First-principles data

Crystal	Symmetry	System	experimental value	Theory	Remark	Result
intermetallic NiFe	Pm-3m	-	NiFe (alloy, Fm-3m): ordered moment 2.6 μB (for Fe, neutron diffuse scattering)	r²SCAN+SOC	-	density of states N(E) averaged over approximately E<sub>F</sub> ± 0.2 eV 1.287 states/eV per atom; largest local spin magnetic moment μ<sub>spin</sub> 3.112 Bohr magnetons; largest orbital moment magnitude on any atom 0.053 Bohr magnetons
intermetallic PuIn<sub>3</sub>	Pm-3m	-	-	r²SCAN+SOC	not the ground state; doubtful	density of states N(E) averaged over approximately E<sub>F</sub> ± 0.2 eV 1.062 states/eV per atom; largest local spin magnetic moment μ<sub>spin</sub> 5.010 Bohr magnetons
V2AlC MAX phase	P63/mmc	+1.5% biaxial strain in the (10-10) plane	-	DFT-PBEsol	-	density of states N(E) averaged over approximately E<sub>F</sub> ± 0.2 eV 0.574 states/eV per atom; E(ε) − E(0) 6.261 meV atom⁻¹; average in-plane stress (tensile positive) 5.743 GPa
intermetallic Cd<sub>3</sub>In	Pm-3m	+2.4% biaxial strain in the (001) plane	-	r²SCAN-L	-	density of states N(E) averaged over approximately E<sub>F</sub> ± 0.2 eV 0.384 states/eV per atom; mean magnitude of the group velocity on the Fermi surface 12.88 10⁵ m/s; average in-plane stress (tensile positive) 1.620 GPa
intermetallic InGa<sub>2</sub>	I4/mmm	-	-	BEEF-vdW	-	density of states N(E) averaged over approximately E<sub>F</sub> ± 0.2 eV 0.448 states/eV per atom; mean magnitude of the group velocity on the Fermi surface 12.24 10⁵ m/s
tin rhenium molybdenum sulfide SnReMoS<sub>6</sub>	P3m1	-	-	rev-vdW-DF2	-	density of states N(E) averaged over approximately E<sub>F</sub> ± 0.2 eV 0.478 states/eV per atom; degree of spin polarisation around E<sub>F</sub> 47.43 %; largest local spin magnetic moment μ<sub>spin</sub> 0.642 Bohr magnetons
intermetallic ScPt<sub>6</sub>Ag	P4/mmm	-	-	DFT (LDA)	-	density of states N(E) averaged over approximately E<sub>F</sub> ± 0.2 eV 0.954 states/eV per atom
intermetallic Ag<sub>5</sub>Pt<sub>2</sub>	I4/mmm	-	-	r²SCAN+SOC	-	density of states N(E) averaged over approximately E<sub>F</sub> ± 0.2 eV 0.510 states/eV per atom
cerium iridium palladium silicide Ce<sub>2</sub>Ir<sub>3</sub>PdSi<sub>4</sub>	P-4m2	at 7.5 GPa	-	HSE12	-	density of states N(E) averaged over approximately E<sub>F</sub> ± 0.2 eV 0.368 states/eV per atom; degree of spin polarisation around E<sub>F</sub> -0.22 %; largest local spin magnetic moment μ<sub>spin</sub> 0.947 Bohr magnetons
Pb2CGe	R3m	+1.5% uniaxial strain along [0001]	-	DFT-r2SCAN	-	density of states N(E) averaged over approximately E<sub>F</sub> ± 0.2 eV 0.241 states/eV per atom; mean magnitude of the group velocity on the Fermi surface 5.798 10⁵ m/s; E(ε) − E(0) 1.580 meV atom⁻¹; applied uniaxial stress (σ > 0 for tension) 1.390 GPa
gold selenide Au<sub>2</sub>Se	P-3m1	-	-	LDA (VWN)	-	density of states N(E) averaged over approximately E<sub>F</sub> ± 0.2 eV 0.553 states/eV per atom; mean magnitude of the group velocity on the Fermi surface 8.371 10⁵ m/s
Ag3InSnBi	R3	+4.5% shear strain between [0001] and [1-100]	-	DFT-PBEsol	-	density of states N(E) averaged over approximately E<sub>F</sub> ± 0.2 eV 0.358 states/eV per atom
intermetallic CdHf<sub>2</sub>Mo	P4/mmm	-	-	LAK	-	density of states N(E) averaged over approximately E<sub>F</sub> ± 0.2 eV 0.662 states/eV per atom; mean magnitude of the group velocity on the Fermi surface 3.751 10⁵ m/s
ordered Hf<sub>0.5</sub>Ti<sub>0.5</sub>N	Pmmn	on the lattice of HfZrN2	-	DFT-PBEsol	-	density of states N(E) averaged over approximately E<sub>F</sub> ± 0.2 eV 0.399 states/eV per atom
molybdenum diarsenide	C2/m	+2% biaxial strain in the (010) plane	-	DFT-PBEsol	-	density of states N(E) averaged over approximately E<sub>F</sub> ± 0.2 eV 0.389 states/eV per atom; E(ε) − E(0) 13.77 meV atom⁻¹; average in-plane stress (tensile positive) 6.366 GPa
Os3Pd4	C2/m	-	-	DFT-HSE06	-	density of states N(E) averaged over approximately E<sub>F</sub> ± 0.2 eV 0.706 states/eV per atom
C15 ScNi<sub>2</sub>	-	at 5 GPa	-	DFT-r2SCAN	-	density of states N(E) averaged over approximately E<sub>F</sub> ± 0.2 eV 0.643 states/eV per atom
intermetallic PuRh<sub>3</sub>	Pm-3m	+3.6% biaxial strain in the (111) plane	-	SG4	-	density of states N(E) averaged over approximately E<sub>F</sub> ± 0.2 eV 4.061 states/eV per atom; mean magnitude of the group velocity on the Fermi surface 0.982 10⁵ m/s; E(ε) − E(0) 34.22 meV atom⁻¹; average in-plane stress (tensile positive) 9.616 GPa
body-centered tetragonal indium metal	-	-	-	DFT-r2SCAN	-	density of states N(E) averaged over approximately E<sub>F</sub> ± 0.2 eV 0.430 states/eV per atom; mean magnitude of the group velocity on the Fermi surface 15.70 10⁵ m/s
intermetallic Cu<sub>3</sub>In<sub>2</sub>Bi	Amm2	at 2.5 GPa	-	DFT-PBEsol	-	density of states N(E) averaged over approximately E<sub>F</sub> ± 0.2 eV 0.330 states/eV per atom
intermetallic AgInSn	R3m	-	-	r²SCAN+rVV10	-	density of states N(E) averaged over approximately E<sub>F</sub> ± 0.2 eV 0.412 states/eV per atom; mean magnitude of the group velocity on the Fermi surface 10.85 10⁵ m/s
intermetallic Mn<sub>2</sub>Fe<sub>3</sub>Al<sub>4</sub>	P-3m1	at 4 GPa	-	DFT-HSE06	doubtful	density of states N(E) averaged over approximately E<sub>F</sub> ± 0.2 eV 0.191 states/eV per atom; degree of spin polarisation around E<sub>F</sub> 21.46 %; largest local spin magnetic moment μ<sub>spin</sub> 3.444 Bohr magnetons
LaPtGeN	P4/nmm	-	-	DFT-PBEsol	-	density of states N(E) averaged over approximately E<sub>F</sub> ± 0.2 eV 0.350 states/eV per atom
intermetallic Mg<sub>2</sub>PdAl	P4/mmm	-2.4% uniaxial strain along [100]	-	DFT-PBEsol	-	density of states N(E) averaged over approximately E<sub>F</sub> ± 0.2 eV 0.341 states/eV per atom; mean magnitude of the group velocity on the Fermi surface 9.090 10⁵ m/s; E(ε) − E(0) 1.070 meV atom⁻¹; applied uniaxial stress (σ > 0 for tension) -0.759 GPa
CaMgCu2P2	P-3m1	-	-	PBEsol+D3(BJ)	-	density of states N(E) averaged over approximately E<sub>F</sub> ± 0.2 eV 0.085 states/eV per atom
LuInSn2	P4/nmm	+1.5% shear strain between [110] and [001]	-	DFT-r2SCAN	-	density of states N(E) averaged over approximately E<sub>F</sub> ± 0.2 eV 0.399 states/eV per atom; E(ε) − E(0) 0.371 meV atom⁻¹; τ 0.279 GPa
intermetallic TaIr<sub>7</sub>	Fm-3m	-	-	MS2	-	density of states N(E) averaged over approximately E<sub>F</sub> ± 0.2 eV 0.782 states/eV per atom
iridium silicide Ir<sub>3</sub>Si	I4/mcm	+4.5% biaxial strain in the (001) plane	-	DFT-PBEsol	-	density of states N(E) averaged over approximately E<sub>F</sub> ± 0.2 eV 0.869 states/eV per atom; E(ε) − E(0) 70.87 meV atom⁻¹; average in-plane stress (tensile positive) 15.95 GPa
barium osmium arsenide Ba<sub>2</sub>OsAs<sub>2</sub>	I4/mmm	-	-	DFT-PBEsol	-	density of states N(E) averaged over approximately E<sub>F</sub> ± 0.2 eV 0.503 states/eV per atom; degree of spin polarisation around E<sub>F</sub> -35.15 %; largest local spin magnetic moment μ<sub>spin</sub> 0.285 Bohr magnetons
intermetallic NiPd<sub>2</sub>Sn<sub>4</sub>	Cm	-3% biaxial strain in the (010) plane	-	DFT-HSE06	-	density of states N(E) averaged over approximately E<sub>F</sub> ± 0.2 eV 0.323 states/eV per atom
intermetallic W<sub>3</sub>Ta<sub>2</sub>NbAl<sub>2</sub>	Pm	-	-	DFT-r2SCAN	-	density of states N(E) averaged over approximately E<sub>F</sub> ± 0.2 eV 0.871 states/eV per atom
intermetallic V<sub>2</sub>Rh<sub>2</sub>In	I4/mmm	-	-	mBEEF	-	density of states N(E) averaged over approximately E<sub>F</sub> ± 0.2 eV 0.727 states/eV per atom